First-principles data

At the LDA+SOC level, WMo2Ti3Se12 (space group P-62m) (remark: doubtful: it includes the strain energy of another functional's geometry) shows an energy of mixing from TiMoSe4 and TiWSe4 in the P-6m2 structure of -0.912 meV/atom.

According to vdW-DF-C09, an ultrathin sheet of VInSe4 (space group Pmn21) (1 layer) (remark: doubtful) has a work function of 5.5 eV.

At the rev-vdW-DF2 level, substitutional antimony on the selenium site (SbSe) (next to 2 Ti and 1 Zr) in a sheet of ordered Zr0.5Ti0.5Se2 (1 in 24) shows a work function of 5.5 eV.

At the PBE+D4 level, substitutional tellurium on the bromine site (TeBr) in SiPBr (space group Ima2) (1 in 10) shows a net spin moment of the cell of 0.999 μB and a largest spin moment on one atom of 0.212 μB.

At the r²SCAN0 level, substitutional carbon on the nitrogen site (CN) (site 2 of 8) in ordered Si2.5Ge0.5N4 (space group Pm) (1 in 16) (remark: doubtful) shows a calculated widest gap near the Fermi level of 3.375 eV.

According to LDA, the (110) NaCl-type stannous selenide surface (8.4 Å film) (remark: doubtful: it includes the strain energy of another functional's geometry) has a surface energy of 0.4 J/m2.

According to PET-MAD-S 1.6 (machine-learned potential), GeSi4C (space group P3m1) has a shear modulus (Hill average) of 61.70 GPa, a Young's modulus (Hill average) of 153.0 GPa, an elastic constant C11 of 171.4 GPa, an elastic constant C12 of 50.22 GPa, an elastic constant C13 of 53.57 GPa and an elastic constant C33 of 234.9 GPa.

At the BLYP level, Hf2Al3NbC6 (space group C2) (remark: doubtful: it includes the strain energy of another functional's geometry) shows a formation energy of -0.2 eV/atom.

At the r²SCAN+SOC level, the (001) surface of Pt (space group Fm-3m) (9.9 Å film) shows a work function of 5.7 eV. Measurements on Pt (Fm-3m) find a work function of 5.7 eV (approximate mid-value of reported values).

According to r²SCAN+D3(BJ), rock-salt aluminium arsenide (space group Fm-3m) has a density of states within about 0.4 eV of the Fermi level of 0.323 states/eV per atom.

At the LDA level, substitutional oxygen on the nitrogen site (ON) (next to 3 Al and 3 Sc) in AlInScN3 (space group P3m1) (1 in 12) shows a substitution energy of -2.0 eV.

According to PBEsol, the (11-20) wurtzite cadmium monosulfide surface (4.1 Å film) has a mean distance to the nearest neighbour of 2.446 Å, a distance between the film's outermost nuclei of 2.412 Å and a shortest distance between two atoms of 2.446 Å.

According to LDA, Mn7VCN (space group P4/mmm) (remark: doubtful) has a density of 7.647 g/cm³, a mean distance to the nearest neighbour of 1.977 Å, a lattice constant a of 5.161 Å, a lattice constant c of 3.763 Å, a mean distance from N to its 6 nearest neighbours of 1.826 Å and a mean distance from C to its 6 nearest neighbours of 1.861 Å.

According to PBEsol, the (001) NaCl-type yttrium monosulphide surface (16.4 Å film) has a work function of 2.4 eV.

At the PBE level, a (10-10)-oriented surface of TaN (tantalum(III) nitride) (space group P-62m) (6.0 Å film) shows a surface energy of 3.3 J/m2.

At the PBEsol level, substitutional barium on the cesium site (BaCs) in rock-salt caesium fluoride (space group Fm-3m) (1 in 16) shows a substitution energy of 0.2 eV.

According to PBE+D3(BJ), an ultrathin sheet of NiSe (nickel monoselenide) (space group P4/nmm) (4 layers) has a cleavage energy of 0.9 J/m2.

At the HSE06 level, P substituting for Se in MgZn2S2Se (space group P3m1) (under +1.5% of biaxial strain in the (0001) plane (on the ordered crystal's own axes), 1 in 4) (remark: doubtful) shows a net spin moment of the cell of 0.000 μB and a largest spin moment on one atom of 0.000 μB.

According to PET-MAD-S 1.6 (machine-learned potential), the (010) surface of LiC (space group Immm) (4.8 Å film) has a surface energy of 0.9 J/m2.

At the revPBE level, ordered Al0.75Ga0.25Sb0.5As0.5 (space group Cmm2) shows a hole mass (harmonic mean over directions) of 0.126 m_e and an energy of mixing from Al3GaSb4 and Al3GaAs4 in the P-43m structure of 31.64 meV/atom.

According to PBE, substitutional vanadium on the niobium site in NbTa2C3 (space group P-3m1) (1 in 4) has a density of states within about 0.4 eV of the Fermi level of 0.354 states/eV per atom.

At the LDA level, FeB (iron monoboride) (space group Pnma) shows a density of states within about 0.2 eV of the Fermi level of 0.813 states/eV per atom, a spin polarisation near the Fermi level of -78.74 % and a largest spin moment on one atom of 1.070 μB. Measurements on it find an ordered moment of 1.1 μB (for Fe, 4 K, magnetisation).

According to PBE, zinc-blende Sn0.5Ge0.5 has a lattice constant a of 6.214 Å, a density of 5.297 g/cm³, a mean distance to the nearest neighbour of 2.691 Å and a mean distance from Sn to its 4 nearest neighbours of 2.691 Å.

At the LDA level, an ultrathin sheet of Sb2Te3 (diantimony tritelluride) (space group R-3m) (1 layer) shows an ionization energy of 5.1 eV.